Simulation summary

Crystal; Space group; Case; Method; Remark; Result; measured
ordered MgS0.5Te0.5; P3m1; -; LDA; -; theoretical direct band gap 1.341 eV; -
Hf2NbO8Sc; I-4; -; HSE06; -; theoretical direct band gap 5.119 eV; -
BaFSe2Y; P4/mmm; (001) biaxial strain, ε = -3%; HSE06; -; theoretical direct band gap 2.688 eV; -
SbSeCl; C2/m; -; GW (G0W0 from r2SCAN); -; theoretical direct band gap 2.248 eV; -
BeGe2HgP4; I-4; -; HISS; -; "theoretical direct band gap 2.306 eV; harmonic average of the effective mass of holes over crystal directions 0.235 m₀"; -
NbS2F2; P-1; -; DD-RSH-CAM; -; theoretical direct band gap 3.626 eV; -
B2O6PtSr; R-3; -; HSE06; -; theoretical direct band gap 4.227 eV; -
β-bismuth tetratitanate; -; uniaxial strain ∥ [010]: -0.5%; rVV10; -; theoretical direct band gap 2.577 eV; -
GaN4PZn2; I-4; +3% (001) biaxial strain, out-of-plane dimension fixed; HSE06; -; "theoretical direct band gap 3.969 eV; total energy per atom referenced to zero strain 24.30 meV per atom; average in-plane normal stress (+ tensile, − compressive) 11.44 GPa"; -
Ca2AlVO6; Fm-3m; -; PBEsol; -; theoretical direct band gap 1.258 eV; -
ordered Mg0.6Zn0.4S0.6Se0.4; R3m; under 3 GPa pressure; CAM-B3LYP; -; theoretical direct band gap 6.016 eV; -
AuCsPbTe2; Cmme; -; r²SCAN; -; theoretical direct band gap 1.056 eV; -
AlB7N8; P3m1; +0.5% biaxial strain in the (0001) plane; HSE06; -; theoretical direct band gap 6.322 eV; -
ordered BeZnSe0.5S1.5; C2; -; PBEsol; -; theoretical direct band gap 2.739 eV; -
ordered Mg0.5Hg0.25Zn0.25Te; P3m1; -; PBEsol; -; theoretical direct band gap 0.677 eV; -
tellurium disulfide (TeS2); C2; -; evGW0@PBEsol; -; theoretical direct band gap 2.205 eV; -
chalcopyrite LiInTe2; I-42d; -; HISS+SOC; -; theoretical direct band gap 2.245 eV; band gap = 1.46 eV (chalcopyrite)
Ga2N4ScY; C2/m; at the lattice parameters of YScIn2N4; N12-SX; -; theoretical direct band gap 2.529 eV; -
tetragonal copper cadmium germanium selenide; -; -; evGW0@r2SCAN; -; theoretical direct band gap 0.412 eV; band gap = 1.2 eV (tetragonal stannite, single crystal, 300 K, optical absorption)
ordered Sc0.5In0.5N; P-4m2; -; sX-LDA; -; theoretical direct band gap 2.464 eV; -
CsF4TlZn; I4mm; uniaxial strain ∥ [001]: +3%; WC; -; theoretical direct band gap 4.351 eV; -
Ge6STe5; P-3m1; -; r²SCAN; doubtful: the gap is so narrow that the bands may be crossed or inverted; theoretical direct band gap 0.128 eV; -
Zn4SSe3; P-43m; at 6 GPa; DD-r2SCANH; -; theoretical direct band gap 3.229 eV; -
gamma-indium monoselenide; -; uniaxial strain ∥ [11-20]: -1.6%; HSE06+D3(BJ); -; theoretical direct band gap 1.268 eV; unstrained InSe (rhombohedral, R3m): smallest direct gap = 1.35 eV
Au3KNa2PSb; R3m; -; BEEF-vdW; -; theoretical direct band gap 0.735 eV; -
Cd4SSe2Te; P-4m2; at 2 GPa; HSE06; -; theoretical direct band gap 1.437 eV; -
AuLiS; Cmcm; -; PBEsol; -; theoretical direct band gap 1.731 eV; -
Cd3PbSe3Te; Pmm2; (010) biaxial strain, ε = +1.5%; r2SCAN+rVV10; -; theoretical direct band gap 1.927 eV; -
ScAl5N6; P31m; -; HSE06; -; theoretical direct band gap 5.215 eV; -
BiF5Na2O; I4mm; -; PBE0; -; theoretical direct band gap 4.579 eV; -
GePbS6Se2Zr2; Cm; +1% (100) biaxial strain, out-of-plane dimension fixed; rVV10; -; theoretical direct band gap 0.846 eV; -
Ti2Ir2BiSb; P-4m2; -; LDA (VWN); -; theoretical direct band gap 0.768 eV; -